r2SCAN+D4 run on Cd3S2Se(11-20) [P-3m1], 7.7 Å thick layer finished: calculated electronic band gap = 0.61 eV
PBE+D3(BJ) run on MgHgI4 [P21/m], sheet, 2 layers finished: calculated electronic band gap = 1.77 eV
HSE06 hybrid DFT run on InI [Cmcm], (001) surface, 9.4 Å film finished: calculated electronic band gap = 2.16 eV
HSE06 hybrid DFT run on ordered Sc0.5In0.5N [Pmmn] finished: calculated electronic band gap = 2.98 eV
HSE06@PBE run on Cd2HgZn2S5 [Cm] finished: calculated electronic band gap = 1.80 eV
DFT (PBE) run on zinc-blende GaP [F-43m], (110) surface, 9.7 Å film finished: calculated electronic band gap = 1.05 eV [experiment: bulk GaP (zincblende, F-43m): band gap 2.25 eV (300 K)]
HSE06@PBE run on SnPtSeS3, sheet finished: calculated electronic band gap = 1.75 eV
PBEsol0 run on In3Ga3Sb2As4 [Cm] (remark: doubtful: the step to a band edge, which was taken from another method's bands, may not hold here) finished: calculated electronic band gap = 0.65 eV
DFT-LDA run on Ga2S3 [Imm2], (100) surface, 5.4 Å film finished: calculated electronic band gap = 1.96 eV [experiment: bulk Ga2S3 (Cc): band gap 3.4 eV]
DFT-LDA run on Si2GeC [Ama2] finished: calculated electronic band gap = 0.00 eV
HSEsol run on Ca12SiGe3O4 [Pmm2] finished: calculated electronic band gap = 0.63 eV
r2SCAN+D3(BJ)+SOC run on zirconium ditelluride [P-3m1], 2D sheet, 2 ML finished: calculated electronic band gap = 0.00 eV
DFT (PBE) run on Ti2TaNi2PdGe3 [Amm2] finished: calculated electronic band gap = 0.00 eV
HSE06 hybrid DFT run on HfGeZrTiO8 [P2] finished: calculated electronic band gap = 4.64 eV
SCAN run on ordered Cs0.5Na0.5Cl [R-3m] finished: calculated electronic band gap = 5.17 eV
DFT (PBE) run on Zn2PI, sheet finished: calculated electronic band gap = 1.18 eV
rev-vdW-DF2 run on GeSb2Se2Te2 [R3m], sheet, 1 layer finished: calculated electronic band gap = 0.16 eV
DFT (PBE) run on NbRu2Al [P4/mmm] finished: calculated electronic band gap = 0.00 eV
DFT-LDA run on HfSSe [P-3m1] finished: calculated electronic band gap = 0.32 eV
PBE0@PBE run on SiO2 [I41/amd] finished: calculated electronic band gap = 8.60 eV [experiment: SiO2 (phase not stated): band gap 9.0 eV (indirect)]
DFT (PBE) run on WC-type niobium mononitride(11-20), 7.4 Å thick layer finished: calculated electronic band gap = 0.00 eV [experiment: bulk NbN (Fm-3m): band gap 0 eV (a metal, no gap)]
DFT-LDA run on antimony sulfide [Pnma] finished: calculated electronic band gap = 1.11 eV [experiment: band gap 1.62 eV]
SCAN run on 4H-zinc sulphide(10-10), 16.7 Å thick layer finished: calculated electronic band gap = 2.23 eV [experiment: bulk ZnS (4H, P63mc): band gap 3.85 eV]
HSE06@PBE run on MoSeTe [P-3m1], sheet, 4 layers finished: calculated electronic band gap = 0.97 eV